First-principles data

zinc silicon nitride (ZnSiN2) in Pmc21 by HSE06 → average volume per atom 10 A^3/atom
CoSc2O4 in P4122 by r2SCAN+U → average volume per atom 12 A^3/atom
Lu4Zr3O12 in P-1 by r2SCAN+rVV10 → average volume per atom 13 A^3/atom
spinel-type dilithium molybdate by r2SCAN+U → average volume per atom 11 A^3/atom; vs expt.: Li2MoO4 (R-3): volume 13.49 Å³/atom (150 K, diffraction)
Ba2Sr2ZrW3O6N6 in Amm2 by r2SCAN+rVV10 → average volume per atom 14 A^3/atom
Ta27Fe24Si in R-3m by r²SCAN → average volume per atom 15 A^3/atom
MgPd3Te4 in P-3m1 by r²SCAN → average volume per atom 23 A^3/atom
Ti3WC4 in Pm-3m by r²SCAN → average volume per atom 10 A^3/atom
vanadyl arsenate (VO(AsO4)) in P42/mbc by r2SCAN+rVV10 → average volume per atom 13 A^3/atom; vs expt.: VO(AsO4) (P21/c): volume 11.92 Å³/atom (298 K, diffraction)
CsBa6ScRu4O18 in P3m1 by r2SCAN+rVV10 → average volume per atom 15 A^3/atom
Mn2Pt5Ga in Pbam by r²SCAN → average volume per atom 15 A^3/atom
MgPdTe in F-43m by r2SCAN+rVV10 → average volume per atom 21 A^3/atom
Y8AgSc7O16(O2)8 in Cm by r²SCAN → average volume per atom 12 A^3/atom
CoNi3Pt2 in P-3m1 by r²SCAN → average volume per atom 13 A^3/atom
Be4Si3C5 in I-4m2 by r²SCAN → average volume per atom 9 A^3/atom
Sc2ZrTe4 in Cmmm by r2SCAN+rVV10 → average volume per atom 28 A^3/atom